DFT results

cubic NaH (sodium hydride) (Fm-3m, no. 225) by PBE -> computed band gap 3.76 eV
trigonal CuRu2 (P-3m1, no. 164), cell parameters taken from Ru2Ir by PBEsol -> computed band gap 0.00 eV
ZnCu (R-3m) by PET-OMAD-S (machine-learned potential) -> νH 0.383 [expt.: ZnCu (Pm-3m): Poisson's ratio 0.356 (298 K, adiabatic, Hill average of single-crystal elastic constants, ultrasonic)]
rhombohedral CaCN2 (calcium cyanamide) (R-3m, no. 166), at 6 gigapascals by PBE -> cell volume per atom 13.7 Å³ per atom [expt.: CaCN2 (R-3m) at ambient pressure: volume 14.54 Å³/atom (diffraction)]